Task: estimate the DFT (LDA) result for GeBi<sub>2</sub>In<sub>2</sub>Se<sub>7</sub> (space group P-3m1, no. 164) (remark: doubtful: it includes the strain energy of another functional's geometry).
Answer: E<sub>f</sub> -0.4 eV/atom

Task: estimate the revPBE result for TiTaRu2 (space group Fm-3m).
Answer: average volume per atom 16 Å³ per atom

Task: estimate the DFT-r2SCAN result for SnGeSeTe (space group R3m, no. 160) (+3.38% shear strain between [0001] and [1-100]).
Answer: hole effective mass (harmonic mean over directions) 0.103 m_e

Q: What does DFT-PBE give for TeO3 (space group R-3c) (at 10 GPa)?
A: The wavenumber of the lowest-lying optical phonon at the Brillouin zone centre (negative if imaginary) is 201.5 cm^-1.

Q: What does DFT-PBEsol give for Co3Ge2Se2 (space group R-3m)?
A: The lattice parameter a is 5.142 Å, the cell length c is 13.07 Å, the calculated density is 7.987 g cm⁻³, the avg. NN distance r<sub>NN</sub> is 2.345 Å, the d<sub>min</sub>(Co–first shell) is 2.241 Å and the maximum distance from Co to its first-shell neighbors is 2.241 Å.

Q: What does MACE-MPA-0+D3(BJ) (machine-learned potential) give for SiO2 (space group C2/c) (-4.5% uniaxial strain along [010])?
A: The average volume per atom is 13 Å³ per atom.
Experiment gives unstrained SiO2 (C2/c) a volume of 17.22 Å³/atom (diffraction).

Task: estimate the DFT-r2SCAN result for rock-salt GeSe (space group Fm-3m, no. 225).
Answer: relative energy vs. the R3m polymorph 32.49 meV/atom

Q: What does DFT (LDA) give for fcc Au?
A: The bulk modulus B is 213 GPa.
Measurements on it find a bulk modulus of 167 GPa (fcc, ultrasonic).

Q: What does PBE+D3(BJ) give for WMoSe<sub>4</sub> (space group Pmmn, no. 59) (-1.5% uniaxial strain along [001])?
A: The maximum distance from W to its first-shell neighbors is 2.533 Å and the mean ε<sub>trans</sub> is 0.268 %.

Task: estimate the DFT-PBE result for Fe<sub>3</sub>Co<sub>2</sub>Ni (space group Cmmm, no. 65).
Answer: average volume per atom 11 Å³ per atom

Task: estimate the DFT-r2SCAN result for rutile-type ZrO<sub>2</sub>.
Answer: hole effective mass (harmonic mean over directions) 1.940 m_e

Task: estimate the DFT-PBE result for CdZnSeTe (space group Pm, no. 6) (-2% biaxial strain in the (001) plane).
Answer: maximum distance from Se to its first-shell neighbors 2.680 Å and out-of-plane strain ε<sub>⊥</sub> for the (001) orientation 1.825 %

Q: What does WC give for Ta<sub>2</sub>CN (space group P4/nmm, no. 129) (+1% biaxial strain in the (100) plane)?
A: The theoretical E<sub>g</sub> is 0.0 eV.

Q: What does PBE+D3(BJ) give for BaCdOSe (space group Pm, no. 6) (remark: doubtful: it includes the strain energy of another functional's geometry)?
A: The E<sub>f</sub> is -1.5 eV/atom.

Task: estimate the DFT-PBEsol result for TiNiCuAl (space group P4mm, no. 99) (+2.4% biaxial strain in the (001) plane, other dimensions held).
Answer: near-Fermi-level density of states (DOS, window half-width ≈ 0.2 eV) 0.848 states/eV per atom, mean carrier speed at the Fermi energy 3.366 10⁵ m/s, spin polarisation in the vicinity of the Fermi level 8.54 %, max. atomic spin moment m<sub>s</sub> 0.175 Bohr magnetons, elastic strain energy 13.48 meV/atom and mean biaxial stress (tension positive) 6.689 GPa

Task: estimate the DFT-PBEsol result for CSiO<sub>4</sub> (space group I4<sub>1</sub>md, no. 109) (-2.4% uniaxial strain along [110]).
Answer: hole effective mass (harmonic mean over directions) 1.908 m_e, elastic strain energy 1.694 meV/atom and tension-positive uniaxial stress -2.064 GPa

Q: What does DFT-PBE give for Zn<sub>6</sub>WTeN<sub>8</sub> (space group Pm, no. 6) (+2.4% uniaxial strain along [001])?
A: The average volume per atom is 13 Å³ per atom.

Q: What does DFT-PBEsol give for MnSnNBi (space group P3m1, no. 156) (remark: not the ground state)?
A: The near-Fermi-level density of states (DOS, window half-width ≈ 0.2 eV) is 0.542 states/eV per atom, the mean carrier speed at the Fermi energy is 3.643 10⁵ m/s, the spin polarisation in the vicinity of the Fermi level is -2.38 % and the max. atomic spin moment m<sub>s</sub> is 3.638 Bohr magnetons.

Task: estimate the DFT-PBEsol result for RbBSe<sub>3</sub> (space group P2<sub>1</sub>/c, no. 14) (+1.6% biaxial strain in the (100) plane, other dimensions held).
Answer: hole effective mass (harmonic mean over directions) 1.157 m_e, elastic strain energy 1.254 meV/atom and mean biaxial stress (tension positive) 0.729 GPa

Q: What does GW (G0W0@PBE) give for NaLiS<sub>2</sub> (space group P3m1, no. 156) (+1.5% biaxial strain in the (0001) plane)?
A: The theoretical E<sub>g</sub> is 2.8 eV.

Q: What does DFT-PBE give for zinc-blende BP (-1% uniaxial strain along [110])?
A: The theoretical E<sub>g</sub> is 1.1 eV.
In the lab, unstrained BP (F-43m) shows a band gap of 2.1 eV.

Q: What does DFT (LDA) give for Sn2SSe3 (space group P-3m1) (P-3m1 order with 12% unlike pairs)?
A: The average volume per atom is 24 Å³ per atom.

Task: estimate the DFT-PBE result for CdZnO<sub>2</sub> (space group P-4m2, no. 115) (+1.5% uniaxial strain along [100], other dimensions held).
Answer: elastic strain energy 1.127 meV/atom and tension-positive uniaxial stress 2.291 GPa

Q: What does DFT-PBE give for GeSiS<sub>4</sub> (space group I-4, no. 82) (+3.6% uniaxial strain along [110], other dimensions held)?
A: The theoretical minimum direct band gap is 2.474 eV.

Q: What does rSCAN give for GeC<sub>4</sub>Si<sub>3</sub> (space group P3m1, no. 156) (at 20 GPa)?
A: The theoretical minimum direct band gap is 3.041 eV.

Task: estimate the PET-OMAD-S (machine-learned potential) result for Cu6GaSn (space group Pmm2) (+1.6% biaxial strain in the (001) plane, other dimensions held).
Answer: elastic strain energy 5.496 meV/atom and mean biaxial stress (tension positive) 4.082 GPa

Task: estimate the MACE-MPA-0 (machine-learned potential) result for BaSnO<sub>2</sub>Se (space group P4/mmm, no. 123).
Answer: wavenumber of the lowest-lying optical phonon at the Brillouin zone centre (negative if imaginary) -110.6 cm^-1

Q: What does DFT-PBEsol give for KYHg<sub>2</sub>Cl<sub>8</sub> (space group Cm, no. 8) (on the lattice of KYCd2Cl8)?
A: The theoretical minimum direct band gap is 1.949 eV.

Q: What does DFT (LDA) give for PdAu<sub>2</sub>Ag<sub>2</sub>Sb (space group P-4m2, no. 115) (+3% shear strain between [110] and [001])?
A: The avg. NN distance r<sub>NN</sub> is 2.686 Å, the d<sub>min</sub>(Pd–first shell) is 2.664 Å and the maximum distance from Pd to its first-shell neighbors is 2.966 Å.

Task: estimate the DFT (LDA) result for Ba<sub>2</sub>ZrTiO<sub>6</sub> (space group Fm-3m, no. 225) (-1.5% uniaxial strain along [110]) (remark: doubtful).
Answer: hole effective mass (harmonic mean over directions) 1.161 m_e

Task: estimate the DFT-PBEsol result for KLaHf<sub>2</sub>S<sub>6</sub> (space group P4/mmm, no. 123).
Answer: calculated density 5.140 g cm⁻³, avg. NN distance r<sub>NN</sub> 2.638 Å, lattice parameter a 4.898 Å, cell length c 9.796 Å and average distance from the S site to its 2 nearest neighbors 2.465 Å

Task: estimate the DFT-HSE06 result for Ge<sub>2</sub>BiSbTe<sub>5</sub> (space group Cm, no. 8) (-2.25% biaxial strain in the (001) plane).
Answer: theoretical E<sub>g</sub> 0.4 eV